DFT results

In the lab, Lu2Si2O7 (C2/m) shows an optical gap of 7.15 eV (10 K, exciton peak in synchrotron VUV luminescence excitation). According to PBEsol0, Lu2Si2O7 (C2/m) has a theoretical lowest direct band-gap energy E_dir of 7.040 eV. According to LDA, ZnSiO3 (Ibam) (ε_[010] = +1%, uniaxial) has a theoretical lowest direct band-gap energy E_dir of 3.615 eV. At the PBE0 level, CsRbSbTlCl6 (F-43m) shows a theoretical lowest direct band-gap energy E_dir of 2.478 eV. At the HSE06 level, Ga3PSb2 (I-4m2) shows a theoretical lowest direct band-gap energy E_dir of 0.836 eV. At the HSEsol level, ordered AlP0.6As0.4 (R3m) (ε_[0001] = +2%, uniaxial) shows a theoretical lowest direct band-gap energy E_dir of 2.866 eV. Experiment gives unstrained PbS0.5Se0.5 (alloy, Fm-3m) a band gap of 0.33 eV (300 K). According to r2SCAN, ordered PbS0.5Se0.5 (P4/nmm) (ε_biax = -1.5% in the (001) plane) has a theoretical lowest direct band-gap energy E_dir of 0.533 eV. At the RPBE level, Ta3NbO10 (Cm) (-1.5% biaxial strain in the (100) plane) shows a theoretical lowest direct band-gap energy E_dir of 2.396 eV. According to HSE06@PBE, Ga2AlP3 (Imm2) has a theoretical lowest direct band-gap energy E_dir of 2.687 eV.